| compound | symmetry | case | theory | remark | result | experiment |
|---|---|---|---|---|---|---|
| 4H-metallic silver | P6_3/mmc | +0.75% uniaxial strain parallel to [1-100] | SCC-DFTB (tight binding) | - | volume 19.3 Å³ per atom | unstrained Ag (P63/mmc): volume 18.04 Å³/atom (diffraction) |
| AlIr | R-3m | - | PBE | - | volume 14.4 Å³ per atom | - |
| LiBi | P4/mmm | - | CHGNet 0.3.0 (machine-learned potential) | without LO-TO splitting | highest zone-center phonon frequency 147 cm⁻¹ | - |
| O8Si2SnTi | Pmmm | in the SnGeSi2O8 lattice | PBE | without LO-TO splitting | highest zone-center phonon frequency 904 cm⁻¹ | - |
| silicon(IV) oxide | I4_1/amd | - | PBE | - | formation energy -2.56 eV per atom | SiO2 (α): formation enthalpy -910.7 kJ/mol (single crystal, 298.15 K, calorimetry) |
| Mo2Se6W | P3m1 | in the WMo2S6 lattice | PBE0@PBE | - | calculated smallest direct gap 2.716 eV | - |
| CdHgSeTe | P3m1 | - | MACE-MPA-0 (machine-learned potential) | - | bulk modulus 35 GPa | - |
| CrMoO6 | Amm2 | ε_biax = -0.75% in the (001) plane | r²SCAN | - | mean electron effective mass 1.00 electron masses | - |